Computed values

1. sphalerite zinc telluride(1 1 0) surface, 17.3 Å thin film: PBE0@PBE theoretical bandgap 3.20 eV; vs measured: bulk ZnTe (sphalerite, F-43m): band gap = 2.25 eV (at Γ)
2. YGa4AlN6 [P3m1, no. 156], carbon replacing nitrogen (C_{N}) (site 6 of 6), dopant: C, 16.7%: DFT-LDA (remark: doubtful) theoretical largest gap near EF 0.453 eV
3. TiNbSi4(1 1 0) surface [F222, no. 22], 6.2 Å thin film: GGA-PBEsol surface energy per unit area 2.68 J/m2
4. cubic Laves phase ScNi2: WC (remark: doubtful: the average over energy may be far from the value at the Fermi level itself, and can even change the other way) electronic density of states near the Fermi level (within about 0.4 eV) 0.791 states/eV per atom
5. matlockite (PbFCl), (1 0 0) surface, 6.1 Å thin film: GGA-PBE electron affinity (EA) 3.10 eV
6. ordered PtGe0.5Si0.5(1 0 0) surface [Pmn21, no. 31], 5.5 Å thin film: GGA-PBE surface energy per unit area 1.21 J/m2
7. ordered W0.5Mo0.5C(11-20) surface [P-6m2, no. 187], 7.2 Å thin film: r2SCAN meta-GGA E_vac − EF 4.48 eV
8. BiSb3Te6 [Cm, no. 8], 2D sheet, 1-layer slab: HSEsol theoretical lowest direct band-gap energy E_dir 1.228 eV; vs measured: bulk BiSb3Te6 (alloy, R-3m): band gap = 0.17 eV (FTIR absorption edge)
9. Nb5C2N3 [P-6m2, no. 187], boron replacing carbon (B_{C}), 1 out of 8: GGA-PBEsol ΔE_sub 1.36 eV
10. GaAl2PAs2(0 1 0) surface [Imm2, no. 44], 12.0 Å thin film: HSE06@PBE theoretical bandgap 1.80 eV
11. NaSbSeTe [Pmn21, no. 31], 2D sheet, 1-layer slab: PBE+D3(BJ) energy of cleavage 0.54 J/m2
12. CuAu-ordered Ga2AsSb [P-4m2]: GGA-PBE maximum zone-centre phonon frequency ω_max of the modelled cell 228.7 cm-1
13. InGaPAs [R3m], (11-20) surface, 6.2 Å film: GGA-PBE surface energy per unit area 0.59 J/m2
14. FeTi2S4 [C2/m], (001) surface, 5.1 Å film: GGA-PBEsol E_vac − EF 5.14 eV
15. lithium metagermanate(1 0 0) surface [Cmc21, no. 36], 4.8 Å thin film: RPBE ionisation energy 5.92 eV
16. Ta3MoSe8 [P1, no. 1], neutral tantalum monovacancy (V_{Ta}) (site 1 of 3), simulation box of 24 atoms: PBE+D3(BJ) electronic density of states near the Fermi level (within about 0.4 eV) 0.494 states/eV per atom
17. Sn3S2Se4 [Cm, no. 8], 2D sheet, 2L: PBE+D3(BJ) energy of cleavage 0.36 J/m2
18. AgTaS3 [Cmcm, no. 63], niobium replacing tantalum (Nb_{Ta}), 1 out of 6: r2SCAN meta-GGA a 3.388 angstrom, lattice parameter b 14.13 angstrom, cell parameter along the c axis 7.784 angstrom, mean distance between the dopant and its 8 nearest neighbours 2.572 angstrom, ΔV/V (per-atom volumes) 0.045 %
19. CoNiSi4 [P4/mmm], neutral Ni-on-Co antisite, 24-atom cell, from the pure elements: GGA-PBEsol defect formation enthalpy ΔHf 0.44 eV
20. Zr3Ta2C5 [C2/m, no. 12], sodium replacing zirconium (Na_{Zr}) (site 2 of 2), 1 out of 9: r2SCAN meta-GGA (remark: doubtful) ΔE_sub 4.50 eV
21. GeBiSbTe4 [R3m, no. 160], 2D sheet, 1-layer slab: optB88-vdW (remark: doubtful: it includes the strain energy of another functional's geometry) energy of cleavage 0.41 J/m2
22. B2 iron rhodium, manganese replacing iron (Mn_{Fe}), dopant: Mn, 25%: GGA-PBE spin polarisation in the vicinity of the Fermi level -35.37 %, net spin magnetization integrated over the cell 17.68 μ_B, highest spin moment of any atom 3.704 μ_B
23. Si3GeSn2 [Imm2], (010) surface, 8.3 Å film, hydrogen-capped: PW91 ionisation energy 4.36 eV
24. VCrSe2(10-10) surface [P-3m1, no. 164], 12.6 Å thin film: GGA-PBEsol (remark: not the ground state; doubtful) net magnetization 0.94 μ_B/atom
25. ordered W0.5Mo0.5S1.25Se0.75 [P3m1, no. 156], neutral sulfur monovacancy (V_{S}) (site 4 of 5), simulation box of 36 atoms: r2SCAN+D3(BJ) mean outward NN displacement Δr around the defect -0.047 angstrom, displacement d_max of the most displaced host atom 0.048 angstrom
26. lithium osmate(11-20) surface [R-3c, no. 167], 7.6 Å thin film: GGA-PBEsol E_vac − EF 5.24 eV
27. NaH [Fm-3m]: GGA-PBEsol static k value 9.5
28. CoNiSi2 [Pmn21, no. 31]: RPBE electronic density of states near the Fermi level (within about 0.2 eV) 0.345 states/eV per atom
29. HfSn2SiO8 [P-1, no. 2]: GGA-PBE (remark: doubtful) orientationally averaged effective hole mass (harmonic average) 2.358 m₀
30. ordered Mg0.5Cd0.5Te0.75Se0.25 [C2, no. 5]: PET-OMat-S (machine-learned potential) heat of formation -0.73 eV/atom
31. Na3Cl2Br(1 1 0) surface [I4/mmm, no. 139], 8.6 Å thin film: r2SCAN meta-GGA surface energy per unit area 0.18 J/m2
32. rock-salt zirconium(III) nitride, phosphorus replacing nitrogen (P_{N}), dopant: P, 12.5%: vdW-DF2 (remark: doubtful: the k-mesh, or the interpolation on it, may be too coarse) electronic density of states near the Fermi level (within about 0.4 eV) 0.328 states/eV per atom